Calculated properties

In the lab, La2Ti2O7 (P21) shows an optical gap of 4.0 eV. With r2SCAN with independent particles and HSE06's gap, where absorption reaches 1 per μm, we obtain for layered perovskite La$_2$Ti$_2$O$_7$ (space group P2$_1$) (at the r2SCAN geometry) a theoretical optical bandgap of 4.58 eV.
In experiments on Na2In2SiS6 (Cc), the band gap is 3.27 eV (monoclinic). Calculations on Na$_2$In$_2$SiS$_6$ (space group Cc) (at the r2SCAN geometry) with r2SCAN with independent particles and HSE06's gap, where absorption reaches 1 per μm yield a theoretical optical bandgap of 3.64 eV.
In the lab, Cs2Hg3S4 (Ibam) shows a band gap of 2.81 eV (direct). With G0W0 and the Bethe-Salpeter equation, for the lowest exciton, which may be dark or indirect, we obtain for Cs$_2$Hg$_3$S$_4$ (space group Ibam) (r2SCAN+rVV10 optimized structure) a theoretical optical bandgap of 3.09 eV.
Measurements on AgBiP2S6 (P-1) find a band gap of 1.7 eV (powder, 295 K, diffuse reflectance). With r2SCAN+rVV10 with independent particles and HSE06's gap, where absorption reaches 1 per μm, we obtain for AgBiP$_2$S$_6$ (space group P$\bar{1}$) (r2SCAN+rVV10 optimized structure) (remark: by direct transitions alone, 0.64 eV above the indirect gap) a theoretical optical bandgap of 2.55 eV.